Computed values

KTl2La3Se6 (P-3m1) by hybrid DFT (HSE06) => calculated minimum vertical gap between the valence and conduction bands 2.92 eV
CsRbLa2Si2O8 (P21) by hybrid DFT (HSE06) => calculated minimum vertical gap between the valence and conduction bands 6.44 eV, calculated band gap including spin-orbit coupling 6.44 eV
trifluorosulfonium tetrafluoroborate ((SF3)(BF4)) (F23, no. 196) by hybrid DFT (HSE06) => calculated minimum vertical gap between the valence and conduction bands 6.88 eV
YGeAsO6 (P312, no. 149) by hybrid DFT (HSE06) => calculated minimum vertical gap between the valence and conduction bands 6.26 eV
Si3F10 (P2_1, no. 4) by hybrid DFT (HSE06) => calculated minimum vertical gap between the valence and conduction bands 4.03 eV, density 1.73 g/cc, decomposition energy (negative if stable) 52 meV per atom
Y3O2NS (P63mc) by hybrid DFT (HSE06) => calculated minimum vertical gap between the valence and conduction bands 3.40 eV, density 4.86 g/cc
Mo2AsTe4 (P-3m1, no. 164) by hybrid DFT (HSE06) => calculated minimum vertical gap between the valence and conduction bands 1.42 eV
Cs4PrDy2BiSeS7 (R3m) by hybrid DFT (HSE06) (remark: 4f levels left out) => calculated minimum vertical gap between the valence and conduction bands 2.61 eV
bismuth chloride (BiCl3) (R-3c, no. 167) by DFT (r2SCAN) => calculated minimum vertical gap between the valence and conduction bands 2.68 eV
ScSbS3 (P2_1/m, no. 11) by r²SCAN+rVV10 => calculated minimum vertical gap between the valence and conduction bands 1.55 eV
Ag2CdSnSe3S (Cm, no. 8) by hybrid DFT (HSE06) => calculated minimum vertical gap between the valence and conduction bands 0.82 eV
ZrPtSn (F-43m) by hybrid DFT (HSE06) => calculated minimum vertical gap between the valence and conduction bands 2.15 eV
Rh3Ir5Sb8Se6S2 (P1, no. 1) by DFT (r2SCAN) => calculated minimum vertical gap between the valence and conduction bands 1.12 eV
CuCd2AlTe4 (I-4) by hybrid DFT (HSE06) => calculated minimum vertical gap between the valence and conduction bands 1.79 eV
MgTeS3 (P6_3, no. 173) by hybrid DFT (HSE06) => calculated minimum vertical gap between the valence and conduction bands 3.03 eV, calculated band gap including spin-orbit coupling 2.81 eV
LiCaAlBi2 (P2/m) by hybrid DFT (HSE06) => calculated minimum vertical gap between the valence and conduction bands 0.13 eV, density 5.88 g/cc
gallium antimonate (GaSbO4) (Cmmm, no. 65) by hybrid DFT (HSE06) => calculated minimum vertical gap between the valence and conduction bands 3.16 eV, calculated band gap including spin-orbit coupling 3.16 eV, density 6.58 g/cc, decomposition energy (negative if stable) -99 meV per atom [measured: GaSbO4 (tetragonal, P42/mnm): density 6.57 g/cm³ (powder, from lattice parameters, X-ray density)]
CsSrAsO3 (P213) by DFT (r2SCAN) => calculated minimum vertical gap between the valence and conduction bands 4.32 eV
pyrochlore bismuth stannate (Fd-3m, no. 227) by hybrid DFT (HSE06) => calculated minimum vertical gap between the valence and conduction bands 4.22 eV, calculated band gap including spin-orbit coupling 3.37 eV, density 8.56 g/cc, decomposition energy (negative if stable) 30 meV per atom [measured: Bi2Sn2O7 (phase not stated): optical gap 2.75 eV (Tauc plot, hydrothermal powder, UV-vis diffuse reflectance)]
Sn6I5Cl7 (Pmn2_1, no. 31) by hybrid DFT (HSE06) => calculated minimum vertical gap between the valence and conduction bands 3.19 eV, calculated band gap including spin-orbit coupling 2.99 eV
HfTiNb2O6N2 (P-1, no. 2) by DFT (r2SCAN) => calculated minimum vertical gap between the valence and conduction bands 2.62 eV
Cs3YBiSb (Pccm, no. 49) by hybrid DFT (HSE06) => calculated minimum vertical gap between the valence and conduction bands 1.03 eV, calculated band gap including spin-orbit coupling 0.81 eV
SiB4CP4 (R3m, no. 160) by hybrid DFT (HSE06) => calculated minimum vertical gap between the valence and conduction bands 3.40 eV
anti-litharge copper iodide by hybrid DFT (HSE06) => calculated minimum vertical gap between the valence and conduction bands 2.85 eV [measured: CuI (F-43m): band gap 2.95 eV]
BeSiAsP (Pmm2, no. 25) by DFT (r2SCAN) => calculated minimum vertical gap between the valence and conduction bands 1.06 eV
Ce2Ta3Nb3Se6S6 (P-62m, no. 189) by hybrid DFT (HSE06) => calculated minimum vertical gap between the valence and conduction bands 0.64 eV
CdZnBr4 (I41cd) by hybrid DFT (HSE06) => calculated minimum vertical gap between the valence and conduction bands 4.14 eV
HgAs2 (Pna2_1, no. 33) by HSEsol => calculated minimum vertical gap between the valence and conduction bands 0.92 eV, calculated band gap including spin-orbit coupling 0.91 eV, density 7.35 g/cc, decomposition energy (negative if stable) -7 meV per atom
YGa2N3 (Cmc21) by DFT (r2SCAN) => calculated minimum vertical gap between the valence and conduction bands 2.85 eV
HgZn2Te2I2 (P-4m2, no. 115) by hybrid DFT (HSE06) => calculated minimum vertical gap between the valence and conduction bands 1.88 eV, calculated band gap including spin-orbit coupling 1.58 eV
Hg2GaSCl2 (C2/m, no. 12) by HSEsol => calculated minimum vertical gap between the valence and conduction bands 2.71 eV, calculated band gap including spin-orbit coupling 2.54 eV, density 5.01 g/cc, decomposition energy (negative if stable) 24 meV per atom
Ag3VTe4 (P-43m, no. 215) by hybrid DFT (HSE06) => calculated minimum vertical gap between the valence and conduction bands 1.34 eV